Computed values

Crystal; Space group; System; Theory; Remark; Result; experiment
double perovskite ScBa2SbO6; -; -; evGW@r2SCAN; -; calculated band-gap energy 6.59 eV; band gap = 4.2 eV (powder, diffuse reflectance)
LiSr2NSe; P4/mmm; on the lattice of LiSr2NTe; HSE06; -; calculated minimum direct band gap 1.192 eV; -
hexagonal OsB2; -; -; PBEsol; -; E_form -0.23 eV/atom; -
W2VC2Si; Amm2; -; MACE-MPA-0 (machine-learned potential); -; incompressibility 247 GPa; -
Ga2InAsSb2; P3m1; -3.6% biaxial strain in the (0001) plane; PBEsol; -; average volume per atom 27.2 Å^3/atom; -
rock salt MgSe; -; -1.2% uniaxial strain along [001]; DD-r2SCANH; -; calculated band-gap energy 3.20 eV; unstrained MgSe (zinc blende, F-43m): band gap = 4.05 eV (300 K)
Pd4S; P-421c; +1% uniaxial strain along [110]; SevenNet-l3i5 (machine-learned potential); -; "strain energy E_s 0.449 meV per atom; σ (uniaxial, tension positive) 0.957 GPa"; -
In3AlGaSb5; Cm; -; HSE06; -; "harmonic mean of the directional hole effective masses 0.096 mₑ; mixing energy relative to In3Ga2Sb5 and In3Al2Sb5 in the Cm structure 0.359 meV per atom"; -
Al2ZnW; I-4m2; at 5 GPa; r2SCAN; -; minimum optical phonon frequency ω_min at the Γ point (imaginary modes negative) 145.0 cm^-1; -
Zr2CSn; R-3m; -; r2SCAN; -; "calculated density 7.126 g/cm³; average nearest-neighbor distance ⟨d_NN⟩ 2.514 Å; lattice parameter a 3.391 Å; lattice parameter c 21.99 Å; average of the 3 shortest interatomic distances from the Zr site 2.311 Å"; Zr2CSn (211 MAX phase, P63/mmc): density = 7.16 g/cm³ (theoretical density from lattice parameters)
Mn2B2Si; Cmmm; -0.8% biaxial strain in the (001) plane; HSE06; -; calculated band-gap energy 0.00 eV; -
NbTiAs; P4/nmm; -; PBEsol; -; average volume per atom 16.4 Å^3/atom; -
Ag2PtNiO4; P2/m; +1.5% uniaxial strain along [010]; BEEF-vdW; -; average volume per atom 13.7 Å^3/atom; -
GaZn2Sc; P4/mmm; -; PET-OMat-S (machine-learned potential); without LO-TO splitting; highest-frequency Γ mode without LO–TO splitting 244 cm^-1; -
HfO2; P42/nmc; -1.2% biaxial strain in the (001) plane; PET-OMAD-S (machine-learned potential); -; average volume per atom 10.7 Å^3/atom; unstrained HfO2 (P21/c): volume = 11.53 Å³/atom (diffraction)
Heusler InCu2Y; -; -; LDA; -; average volume per atom 16.8 Å^3/atom; volume = 17.98 Å³/atom (diffraction)